{"formula": "GdK3F6", "sg": "#14", "xc": "PBE+D3", "computed lowest direct bandgap [eV]": 5.43}
{"formula": "SrSeO4", "sg": "P21/c", "xc": "MS2", "mean atomic volume [Å³ per atom]": 14.6, "experimental value": "volume 14.52 Å³/atom (diffraction)"}
{"formula": "Bi4Pd3Ce3", "sg": "#220", "xc": "r2SCAN+rVV10", "spin magnetic moment of Ce [μ_B]": 0.88}
{"formula": "kagome-staircase V2Ni3O8", "xc": "DFT (PBEsol)", "bulk modulus B_0 [GPa]": 148, "experimental value": "bulk modulus 143 GPa (powder, high-pressure X-ray diffraction to 7.6 GPa)"}
{"formula": "NdFeO3", "sg": "Pnma", "case": "on the r2SCAN+U structure", "xc": "hybrid DFT (HSE06)", "remark": "4f levels left out", "computed electronic band gap [eV]": 3.64, "experimental value": "optical gap 2.06 eV (orthorhombic)"}
{"formula": "CrK2O4", "sg": "#62", "xc": "BEEF-vdW", "lattice constant a [angstrom]": 7.824, "lattice parameter b [angstrom]": 6.095, "unit-cell edge length c [angstrom]": 10.668, "experimental value": "a = 7.663, b = 5.922, c = 10.388 Å (diffraction, on the paper's own axes)"}
{"formula": "CrLiGe2O6", "sg": "#14", "xc": "revPBE", "effective isotropic shear modulus μ [GPa]": 54.3, "Young's modulus (isotropic average) [GPa]": 135, "polycrystalline Poisson's ratio ν": 0.247, "C11 [GPa]": 171, "C12 [GPa]": 69.8, "C13 [GPa]": 53.8}
{"formula": "η-AuSn4", "sg": "Ccce", "xc": "B3LYP", "E_form [eV per atom]": 0.13, "experimental value": "AuSn4 (η, Aea2): formation enthalpy -38.7 kJ/mol, or -0.0802 eV/atom (273 K)"}